Simulation summary

formula & symmetry & system & theory & remark & result & experiment \\
\hline
CuNi₂Ti & Pmmn, #59 & Mg_Ti defect, sublattice concentration 1/8 & HSE06 & - & ΔE_sub 1.18 eV & - \\
NiCoMo₂ & P4/mmm, #123 & neutral Co_Ni defect, 32 atoms/cell & r2SCAN & - & near-Fermi-level density of states (DOS, window half-width ≈ 0.4 eV) 0.760 states/eV per atom; spin polarization near the Fermi level 11.15 %; net spin magnetisation per cell 7.197 μ_B; largest local magnetic moment (spin contribution) 1.229 μ_B & - \\
CuZr₄Mg & P4/mmm, #123 & - & PBEsol & - & near-Fermi-level density of states (DOS, window half-width ≈ 0.4 eV) 0.840 states/eV per atom & - \\
NiCo₂Ir₃La₁₈ & P1̄, #2 & - & PBEsol & - & mean atomic volume 32.5 Å3/atom & - \\
ordered AgBTe₀.₅Se₁.₅ & P1, #1 & - & GW (G0W0 from PBE) & - & computed E_gap 2.07 eV & - \\
Pb6SeS2Br6 & C2/m & - & MACE-MPA-0 (machine-learned potential) & doubtful: it includes the strain energy of another functional's geometry & formation energy per atom -0.85 eV/atom & - \\
TcSrO₃ & C2/m, #12 & - & HSE06 & - & computed E_gap 1.63 eV & - \\
ordered In₀.₂Al₀.₈N & I4̄, #82 & C_N defect (next to 3 Al and 1 In), sublattice concentration 1/20 & PBEsol & - & net spin magnetisation per cell 1 μ_B; largest local magnetic moment (spin contribution) 0.368 μ_B & - \\
Cu₃AsS₂Se₂ & Fmm2, #42 & Ge_As defect, sublattice concentration 1/4 & r2SCAN & - & near-Fermi-level density of states (DOS, window half-width ≈ 0.4 eV) 0.344 states/eV per atom & - \\
NbInO₃ & R3̄, #148 & 2D sheet, layer count 1 & LDA & - & EA 3.20 eV & - \\
Rh₂MgCa₂ & P4/mbm, #127 & - & LDA & doubtful: it includes the strain energy of another functional's geometry & formation energy per atom -0.35 eV/atom & - \\
SnAu₂Y₂(100) surface & P4₂/mnm, #136 & film thickness 11.7 Å & HSE06 & - & computed E_gap 0.00 eV & - \\
Ta2VRh3Ni6 & C2/m & - & r2SCAN & - & mean atomic volume 12.5 Å3/atom & - \\
Ga₄Ag₈LaCa₁₁ & I4/mmm, #139 & - & LDA & - & near-Fermi-level density of states (DOS, window half-width ≈ 0.4 eV) 0.674 states/eV per atom & - \\
CuGePS(112̄0) surface & R3m, #160 & film thickness 5.6 Å & SOGGA & doubtful: it includes the strain energy of another functional's geometry & surface energy γ 0.74 J/m^2 & - \\
ScGeTe₃ & P2₁/m, #11 & 2D sheet, number of layers: 2 & r2SCAN & - & near-Fermi-level density of states (DOS, window half-width ≈ 0.2 eV) 0.360 states/eV per atom & - \\
RhCaSiN(100) surface & P4/nmm, #129 & film thickness 3.9 Å & rVV10 & - & computed E_gap 0.00 eV & - \\
Ca₅SrS₆(010) surface & C2/m, #12 & film thickness 18.1 Å & r2SCAN+D3(BJ)-ATM & - & EA 2.37 eV & - \\
Ca2CuO3 & Immm & - & r2SCAN+D3(BJ)-ATM & - & near-Fermi-level density of states (DOS, window half-width ≈ 0.4 eV) 0.127 states/eV per atom & - \\
Cu3Si & Pm-3m & (111) surface, 4.2 Å film & HSE06 & doubtful: it includes the strain energy of another functional's geometry & surface energy γ 1.02 J/m^2 & - \\
ordered Cs₂N₃Br₀.₅Cl₀.₅ & Cmmm, #65 & - & HSE06 & - & formation energy per atom -0.73 eV/atom & - \\
BiAlO₄ & Cmmm, #65 & - & r2SCAN & - & K_0 195 GPa & - \\
MgPt₇Ge₂Bi₂ & Fmmm, #69 & Ga_Ge defect, sublattice concentration 1/4 & optB88-vdW & - & near-Fermi-level density of states (DOS, window half-width ≈ 0.4 eV) 0.554 states/eV per atom & - \\
Ba2P & Fd-3m & (110) surface, 11.6 Å film & r2SCAN & - & surface energy γ 0.50 J/m^2 & - \\
Al₂MgO₄ & Cmcm, #63 & C_O defect (next to 3 Al), sublattice concentration 1/24 & r2SCAN & - & computed occupied-unoccupied gap 1.438 eV & - \\
HfLaAs₂(112̄0) surface & R3̄m, #166 & film thickness 10.0 Å & sX-LDA & - & work function 3.58 eV & - \\
Ti3Sb & I4/mcm & - & HSE06 & - & computed E_gap 0.00 eV & Ti3Sb (Pm-3n): band gap 0 eV (a metal, no gap) \\
Al₁₂Si(001) surface & Im3̄, #204 & film thickness 7.6 Å & HSE06 & - & computed E_gap 0.00 eV & - \\
CuMg₅ & - & (101̄0)-oriented slab, ~9 Å slab cut parallel to {11-20} of the hexagonal parent structure, with In occupying the outermost Mg sites & r2SCAN & - & near-Fermi-level density of states (DOS, window half-width ≈ 0.2 eV) 0.396 states/eV per atom & - \\
NiCo₇Ru₄ & P3m1, #156 & - & r2SCAN & - & near-Fermi-level density of states (DOS, window half-width ≈ 0.4 eV) 0.957 states/eV per atom; spin polarization near the Fermi level -25.93 %; largest local magnetic moment (spin contribution) 1.911 μ_B & - \\
Co₂EuP₂ & I4/mmm, #139 & - & optPBE-vdW & - & magnetic moment 1.59 μ_B/atom & - \\
Fe₂Si(110) surface & P4/mmm, #123 & film thickness 7.8 Å & PBEsol & - & computed E_gap 0.00 eV & - \\